HSE06 hybrid DFT run on zinc-blende BP finished: unit-cell edge length a = 4.524 Å; vs lab value: a = 4.538 Å (zinc blende, single crystal, 100 K, single-crystal XRD)
BEEF-vdW run on chalcopyrite AlCuS2 finished: shear modulus of a randomly oriented polycrystal = 34.6 GPa, polycrystalline Young's modulus E = 89.9 GPa, ν_iso = 0.300, C11 = 102 GPa, C12 = 57.9 GPa, C13 = 61.9 GPa
r2SCAN+D3, Reuss's bound, as under hydrostatic pressure run on rhombohedral K2CaC2O6 (R-3m) finished: bulk modulus B = 51 GPa; vs lab value: bulk modulus 46.9 GPa (single crystal, 295 K, single-crystal and powder synchrotron XRD in a diamond anvil cell)
RPBE run on hexagonal Lu-In compound Lu5In3 (P63/mcm) finished: atomic volume = 28 Å³/atom
optB86b-vdW run on cubic Y3Ga5O12 (yttrium gallium oxide) (Ia-3d) finished: atomic volume = 12 Å³/atom; vs lab value: volume 11.55 Å³/atom (diffraction)
CAM-B3LYP run on rock-salt VO (Fm-3m), on the r2SCAN+U structure finished: calculated smallest direct gap = 7.03 eV
r2SCAN0 run on A15 IrCr3 (remark: in its own antiferromagnetic order) finished: magnetic moment = 0.0 μB/atom
rVV10 run on K3YF6 (P21/c) finished: unit-cell edge length a = 6.296 Å, unit-cell edge length b = 6.583 Å, unit cell dimension c = 10.800 Å, lattice angle β = 124.11 degrees; vs lab value: a = 6.338, b = 6.543 Å (single crystal, single-crystal X-ray diffraction, on the paper's own axes)